Computed values

Formula & Symmetry & Case & expt. & Theory & Remark & Result \\
\hline
trigonal In-Au-Sn-Bi compound In₄Au₃SnBi & P3m1, no. 156 & gallium-on-indium substitution (site 4 of 4), 1 out of 16 & - & DFT-r2SCAN & - & a-axis length 4.644 Å; c 11.90 Å; average distance from the impurity site to the 10 nearest atoms 3.172 Å; volumetric strain based on volume per atom -0.680 % \\
tetragonal CaCo₂B₂N & I4/mmm, no. 139 & phosphorus-on-nitrogen substitution, 1 out of 5 & - & DFT-r2SCAN & - & a-axis length 3.551 Å; c 10.27 Å; average distance from the impurity site to the 2 nearest atoms 2.005 Å; volumetric strain based on volume per atom 4.876 % \\
tetragonal Hf-Fe-Al compound HfFe₄Al₈ & I4/mmm, no. 139 & manganese-on-iron substitution, Mn doping level: 6.25% & - & DFT-r2SCAN & - & a-axis length 8.581 Å; c 4.952 Å; average distance from the impurity site to the 10 nearest atoms 2.542 Å; volumetric strain based on volume per atom 0.482 % \\
tetragonal hafnium tantalum nitride (HfTaN) & P4/nmm, no. 129 & - & - & DFT-r2SCAN & - & a-axis length 3.303 Å; c 7.738 Å; crystallographic density Dx 14.69 g cm⁻³; mean NN distance 2.164 Å; minimum nearest-neighbour distance 2.153 Å \\
tetragonal Ta-Nb-Co-Al compound TaNbCo₃Al₃ & P4mm, no. 99 & - & - & DFT-PBEsol & - & a-axis length 3.835 Å; c 7.401 Å; crystallographic density Dx 8.109 g cm⁻³; mean NN distance 2.495 Å; average bond length from Ta to its 4 closest atoms 2.408 Å \\
orthorhombic calcium tin telluride (Ca₂SnTe₃) & Immm, no. 71 & bismuth-on-tin substitution, Bi doping level: 11.1% & - & DFT-PBEsol & - & a-axis length 4.456 Å; c 13.42 Å; volumetric strain based on volume per atom 0.254 % \\
tetragonal Ir-Co compound Ir₂Co₃ & I4/mmm, no. 139 & - & - & DFT-PBEsol & - & a-axis length 2.634 Å; c 17.30 Å \\
Pd13Au3 & Amm2 & Zn substituting for Pd (site 1 of 7), 1 in 26 & - & DFT-PBEsol & - & a-axis length 7.754 Å; b-axis length 7.856 Å; c 7.859 Å; average distance from the impurity site to the 12 nearest atoms 2.732 Å; volumetric strain based on volume per atom -0.314 % \\
cubic neptunium hydride (NpH₂) & Fm3̄m, no. 225 & - & a = 5.343 Å (fluorite) & DFT-PBEsol & not the ground state & a-axis length 5.147 Å \\
monoclinic nickel manganese oxide (Ni₂Mn₃O₈) & C2/m, no. 12 & copper-on-nickel substitution, 1 out of 8 & - & DFT-r2SCAN & - & a-axis length 9.326 Å; b-axis length 5.655 Å; c 4.858 Å; average distance from the impurity site to the 5 nearest atoms 2.006 Å; volumetric strain based on volume per atom 0.319 % \\
orthorhombic KB₃H₈ & Cmcm, no. 63 & - & a = 7.426, b = 8.081, c = 8.196 Å (298 K, diffraction, on the paper's own axes) & DFT-r2SCAN & doubtful & a-axis length 7.198 Å \\
tetragonal potassium titanium iron oxide (K₂TiFeO₆) & P4mm, no. 99 & - & - & DFT-r2SCAN & - & a-axis length 3.604 Å; c 10.63 Å \\
trigonal Co-Ag compound Co₅Ag₃ & P3m1, no. 156 & gold-on-silver substitution (site 2 of 3), Au doping level: 16.7% & - & DFT-r2SCAN & - & a-axis length 2.663 Å; c 17.53 Å; average distance from the impurity site to the 12 nearest atoms 2.790 Å; volumetric strain based on volume per atom 0.534 % \\
Ti5NbIr6 & Immm & - & - & DFT-r2SCAN & - & a-axis length 4.186 Å; b-axis length 7.019 Å; c 12.24 Å; crystallographic density Dx 13.72 g cm⁻³; mean NN distance 2.626 Å; minimum nearest-neighbour distance 2.580 Å \\
monoclinic V-Mo compound V₇Mo₂ & C2/m, no. 12 & - & - & DFT-r2SCAN & - & a-axis length 9.491 Å; b-axis length 3.027 Å; c 9.059 Å; crystallographic density Dx 7.357 g cm⁻³; mean NN distance 2.586 Å; ∠(a, c) of the conventional cell 108.0 ° \\
monoclinic platinum palladium vanadium silicide (PtPdV₆Si₄) & Pm, no. 6 & - & - & DFT-r2SCAN & - & a-axis length 5.251 Å; b-axis length 4.036 Å; c 7.600 Å; crystallographic density Dx 7.444 g cm⁻³; mean NN distance 2.465 Å; ∠(a, c) of the conventional cell 94.84 ° \\
LiTaIrAl & F-43m & - & - & DFT-r2SCAN & - & a-axis length 6.128 Å \\
rock-salt GaTe & Fm-3m & Sb substituting for Ga, 1 in 16 & - & DFT-r2SCAN & - & a-axis length 5.899 Å; average distance from the impurity site to the 6 nearest atoms 3.029 Å; volumetric strain based on volume per atom 1.758 % \\
GeSi3 & P-4m2 & - & - & DFT-HSE06 & - & a-axis length 3.886 Å; c 10.98 Å; crystallographic density Dx 3.142 g cm⁻³; mean NN distance 2.374 Å; shortest distance between non-H atoms 2.362 Å \\
trigonal Ti₂Mo₂CN₃ & P3m1, no. 156 & niobium-on-titanium substitution (next to 3 C and 3 N), 1 out of 8 & - & DFT-r2SCAN & - & a-axis length 2.896 Å; c 11.10 Å; average distance from the impurity site to the 6 nearest atoms 2.203 Å; volumetric strain based on volume per atom 0.906 % \\
tetragonal Y-Ag-In compound YAgIn₅ & P4/mmm, no. 123 & aluminum-on-indium substitution (12-fold site), Al doping level: 3.33% & - & DFT-r2SCAN & - & a-axis length 4.798 Å; c 7.423 Å; average distance from the impurity site to the 12 nearest atoms 3.229 Å; volumetric strain based on volume per atom -0.650 % \\
tetragonal Mo-Ir-Co compound MoIrCo₂ & P4/mmm, no. 123 & silver-on-iridium substitution, 1 out of 8 & - & DFT-PBEsol & - & a-axis length 3.702 Å; c 3.599 Å; average distance from the impurity site to the 12 nearest atoms 2.631 Å; volumetric strain based on volume per atom 0.470 % \\
δ-Al₃Ni₂ & P3̄m1, no. 164 & lithium-on-nickel substitution, 1 out of 12 & - & DFT-r2SCAN & - & a-axis length 4.012 Å; c 4.899 Å; average distance from the impurity site to the 11 nearest atoms 2.574 Å; volumetric strain based on volume per atom 1.079 % \\
trigonal Ag-Cu compound Ag₄Cu₅ & P3m1, no. 156 & magnesium-on-silver substitution (site 2 of 4), Mg doping level: 25% & - & DFT-r2SCAN & - & a-axis length 2.784 Å; c 19.28 Å; average distance from the impurity site to the 12 nearest atoms 2.840 Å; volumetric strain based on volume per atom 1.058 % \\